Calculated properties

2H-carborundum, (10-10) surface, 13.4 Å thick hydrogen-passivated film; PBE+rVV10L; VBM depth below vacuum 5.0 eV
LaIrSi3 in I4mm; DFT-r2SCAN; a 4.287 Å; cell parameter along the c axis 9.869 Å; vs experiment: a = 4.278, c = 9.831 Å (BaNiSn3 type, powder x-ray diffraction)
tantalum(IV) selenide (TaSe2) in P63/mmc, 2D form, 1 ML; DFT (LDA); vacuum work function 5.6 eV; vs experiment: TaSe2 (P63/mmc): work function = 5.5 eV (film, 4 layers, in-situ ultraviolet photoemission)
HfPtSe3Te in Pm; r2SCAN+rVV10; E_f -0.8 eV per atom
germanium monophosphide (GeP) in C2/m, 2D form, 2 monolayers; PBE+D3(BJ) (remark: doubtful: the k-mesh, or the interpolation on it, may be too coarse); conduction band minimum below the vacuum level 4.3 eV
AgCu2Sn in P-6m2, (11-20) surface, 6.1 Å slab; DFT-r2SCAN (remark: doubtful: the cells may differ in a second way, such as a distortion that only some of them made, so their differences needn't come from the stated change); surface energy 0.9 J m-2
NaBiF2Cl2 in P4mm; DFT-PBE; a 4.025 Å; cell parameter along the c axis 6.788 Å
VCrBr5Cl, 2D form; DFT-PBE (remark: doubtful); conduction band minimum below the vacuum level 5.4 eV
CuSnO2 in I4mm; SevenNet-0 (machine-learned potential); atomic volume 16 Å³/atom
CrB in Cmcm, (001) surface, 8.7 Å film; DFT-r2SCAN; electronic density of states near the Fermi level (within about 0.2 eV) 0.561 states/eV per atom; DOS spin polarization near E_F 19.18 %; maximum spin magnetic moment on a single atom 1.916 μB
Co4GeSi3 in R3, Zn substituting for Co (next to 6 Co, 1 Ge and 6 Si), 1 in 16; DFT-PBEsol; a 6.300 Å; cell parameter along the c axis 7.794 Å; average distance from the dopant site to its 13 nearest neighbors 2.596 Å; relative variation of the volume per atom 1.741 %
In2AlGaS2Se2 in Pm; r2SCAN+D4; electron effective mass 0.19 m₀
PbCaH4 in Pmn21, (100) surface, 7.2 Å slab; PET-OMAD-S (machine-learned potential); surface energy 0.3 J m-2
sodium bismuth disulfide (NaBiS2) in R-3m, neutral antisite sulfur on the bismuth sublattice, 28-atom supercell, referenced to the pure elements; DFT-PBE; E_form 2.7 eV
Cu3Sn in P63/mmc, (0001) surface, 8.6 Å film; DFT-PBE; surface energy 0.9 J m-2
hafnium zirconate (HfZrO4) in P21/m, (010) surface, 3.6 Å slab; DFT-PBEsol; conduction band minimum below the vacuum level 2.6 eV
quartz (silicon dioxide) in P3121, (0001) surface, 7.4 Å slab; DFT-PBEsol; VBM depth below vacuum 8.6 eV; vs experiment: SiO2 (amorphous): ionisation energy = 9.4 eV
Cd4Zn2S5Se in P1, neutral vacant sulfur site (site 3 of 5), 24-atom supercell, referenced to the pure elements; PET-OMAD-S (machine-learned potential); E_form 2.4 eV
CdHgZn3S5 in R3m, (11-20) surface, 5.9 Å slab; SevenNet-0 (machine-learned potential); surface energy 0.3 J m-2
YSc2N3 in P2/m, neutral Y vacancy, 24-atom cell; DFT-PBEsol; avg. 1NN radial relaxation around the defect (+ outward, − inward) 0.096 Å; max. displacement of host atoms 0.122 Å
B1 barium monoxide, (110) surface, 9.8 Å slab; rigid-ion Morse (force field); surface energy 1.0 J m-2
CdZn5O6 in P3m1; DFT-PBEsol; a 3.269 Å; cell parameter along the c axis 16.09 Å
Pt4AlTlP3I3 in P3m1; PET-OMAD-S (machine-learned potential) (remark: doubtful: the cell and its end members may not have kept one structure); mixing enthalpy with respect to P3m1 Pt4Tl2P3I3 and P3m1 Pt4Al2P3I3 11.25 meV atom⁻¹
LaYAl2O6 in R32; DFT (LDA); electron effective mass 1.51 m₀